crystal & space group & system & experimental value & functional & result \\
\hline
molybdenum & - & - & a = 3.147 Å (bcc, high-purity compact metal), density 10.2 g/cm³ (cubic) & DFT-PBE & a 3.158 Å; density ρ 10.12 g/cm³; average nearest-neighbour interatomic distance 2.735 Å; shortest Mo nearest-neighbour distance 2.735 Å; longest Mo–neighbour distance in the first coordination sphere 2.735 Å \\
TaVO5 & P21/m & +3% biaxial strain in the (010) plane & - & DFT-r2SCAN & a 4.034 Å; b-axis length 3.642 Å; unit cell dimension c 12.77 Å; density ρ 5.520 g/cm³; average nearest-neighbour interatomic distance 1.785 Å; shortest Ta nearest-neighbour distance 1.825 Å \\
trigonal NbMoSe₃S & P3m1, #156 & - & - & PBE+D3(BJ) & a 3.320 Å; unit cell dimension c 12.43 Å; density ρ 6.406 g/cm³; average nearest-neighbour interatomic distance 2.517 Å; shortest S nearest-neighbour distance 2.454 Å; longest S–neighbour distance in the first coordination sphere 2.454 Å \\
orthorhombic Li₂GeMn₃O₈ & Cmc2₁, #36 & - & - & PBE+U & a 5.728 Å; b-axis length 10.51 Å; unit cell dimension c 9.411 Å \\
TiTaGeSi3 & C222 & - & - & DFT-r2SCAN & a 4.848 Å; b-axis length 8.402 Å; unit cell dimension c 8.628 Å; density ρ 7.289 g/cm³; average nearest-neighbour interatomic distance 2.535 Å; shortest Ti nearest-neighbour distance 2.563 Å \\
tetragonal TaW₃Si₈ & I4/mmm, #139 & +1% uniaxial deformation along [001] & - & DFT-PBE & a 4.574 Å; unit cell dimension c 16.06 Å; density ρ 9.458 g/cm³; average nearest-neighbour interatomic distance 2.648 Å; shortest Ta nearest-neighbour distance 2.653 Å; longest Ta–neighbour distance in the first coordination sphere 2.689 Å \\
MgZn4O5 & I-4m2 & - & - & DFT-r2SCAN & a 3.228 Å; unit cell dimension c 22.75 Å; density ρ 5.126 g/cm³; average nearest-neighbour interatomic distance 1.972 Å; shortest O nearest-neighbour distance 1.961 Å; longest O–neighbour distance in the first coordination sphere 1.981 Å \\
orthorhombic Hf₃Ni₂Si₃ & Cmcm, #63 & - & a = 3.831, b = 9.862, c = 13.003 Å (diffraction, on the paper's own axes), density 9.97 g/cm³ (orthorhombic, X-ray density, X-ray diffraction) & DFT-PBEsol & a 3.811 Å; b-axis length 9.736 Å; unit cell dimension c 12.81 Å; density ρ 10.30 g/cm³; average nearest-neighbour interatomic distance 2.433 Å; shortest Ni nearest-neighbour distance 2.257 Å \\
V₂O₂ClBr & - & nanosheet & - & DFT-PBE & a 3.402 Å; b-axis length 3.796 Å; average nearest-neighbour interatomic distance 2.130 Å; vertical distance between the top and bottom atoms 5.322 Å; shortest V nearest-neighbour distance 1.966 Å; longest V–neighbour distance in the first coordination sphere 2.381 Å \\
trigonal HfTaSnS₆ & P3m1, #156 & at 1 gigapascals & - & PBE+D3(BJ) & a 3.517 Å; unit cell dimension c 17.03 Å; density ρ 6.104 g/cm³; average nearest-neighbour interatomic distance 2.519 Å; shortest Hf nearest-neighbour distance 2.517 Å; longest Hf–neighbour distance in the first coordination sphere 2.519 Å \\
orthorhombic Ba₃B₂As₄ & P2₁2₁2₁, #19 & -2% (010) biaxial strain & - & DFT-PBEsol & a 4.671 Å; b-axis length 13.70 Å; unit cell dimension c 16.55 Å; density ρ 4.600 g/cm³; average nearest-neighbour interatomic distance 2.294 Å; shortest As nearest-neighbour distance 1.862 Å \\
trigonal In₆P₂As₃Sb & P3m1, #156 & +3% (0001) biaxial strain & - & DFT-r2SCAN & a 4.097 Å; unit cell dimension c 19.63 Å; density ρ 6.388 g/cm³; average nearest-neighbour interatomic distance 2.814 Å; shortest Sb nearest-neighbour distance 3.079 Å; longest Sb–neighbour distance in the first coordination sphere 3.121 Å \\
orthorhombic Sc₂InAlN₄ & Pmmm, #47 & - & - & DFT-PBEsol & a 3.101 Å; b-axis length 4.463 Å; unit cell dimension c 6.273 Å; density ρ 5.503 g/cm³; average nearest-neighbour interatomic distance 2.152 Å; shortest Sc nearest-neighbour distance 2.172 Å \\
AgIn2Sn2 & I4/mmm & +2% uniaxial strain along [110] & - & DFT-PBEsol & a 3.264 Å; unit cell dimension c 22.63 Å; density ρ 7.924 g/cm³; average nearest-neighbour interatomic distance 3.109 Å; shortest In nearest-neighbour distance 3.264 Å; longest In–neighbour distance in the first coordination sphere 3.407 Å \\
rhombohedral MnCoV₂O₆ & R3, #146 & - & - & PBE+U & a 5.140 Å; unit cell dimension c 14.07 Å \\
NaTlIn2C2 & P-6m2 & - & - & DFT-PBEsol & a 3.720 Å; unit cell dimension c 9.896 Å; density ρ 6.736 g/cm³; average nearest-neighbour interatomic distance 2.502 Å \\
monoclinic Tl₂ZnZrS₄ & C2/m, #12 & +2% (001) biaxial strain & - & DFT-PBE & a 15.33 Å; b-axis length 3.788 Å; unit cell dimension c 6.713 Å; density ρ 5.942 g/cm³; average nearest-neighbour interatomic distance 2.665 Å; shortest Tl nearest-neighbour distance 3.000 Å \\
monoclinic TaNb₂AsO₁₀ & Pm, #6 & -3% uniaxial deformation along [010] & - & DFT-r2SCAN & a 3.925 Å; b-axis length 3.654 Å; unit cell dimension c 12.82 Å; density ρ 5.436 g/cm³; average nearest-neighbour interatomic distance 1.821 Å; shortest As nearest-neighbour distance 1.654 Å \\
Zn2GeS3 & P3m1 & - & - & rev-vdW-DF2 & a 3.826 Å; unit cell dimension c 10.52 Å; density ρ 3.732 g/cm³; average nearest-neighbour interatomic distance 2.376 Å \\
monoclinic CoNi₃Ge₂Si₂ & Pm, #6 & - & - & DFT-PBEsol & a 5.284 Å; b-axis length 3.263 Å; unit cell dimension c 5.728 Å; density ρ 7.338 g/cm³; average nearest-neighbour interatomic distance 2.289 Å; interaxial angle β in the conventional cell 90.06 degrees \\
monoclinic Si₂GeSn & Cm, #8 & -0.5% (001) biaxial strain & - & DFT-PBEsol & a 21.07 Å; b-axis length 4.029 Å; unit cell dimension c 6.710 Å; density ρ 4.329 g/cm³; average nearest-neighbour interatomic distance 2.427 Å; shortest Ge nearest-neighbour distance 2.368 Å \\
tetragonal K₄OI₂ & I4/mmm, #139 & - & - & DFT-PBE & a 5.359 Å; unit cell dimension c 17.73 Å; density ρ 2.779 g/cm³; average nearest-neighbour interatomic distance 2.924 Å; shortest I nearest-neighbour distance 3.658 Å; longest I–neighbour distance in the first coordination sphere 3.790 Å \\
KNiSi2O6 & C2/c & - & - & PBE+U & a 10.11 Å; b-axis length 9.193 Å; unit cell dimension c 5.342 Å; interaxial angle β in the conventional cell 105.0 degrees \\
tetragonal V₂O₂Te & I4₁md, #109 & - & - & DFT-PBEsol & a 5.702 Å; unit cell dimension c 9.371 Å; density ρ 5.699 g/cm³; average nearest-neighbour interatomic distance 2.017 Å \\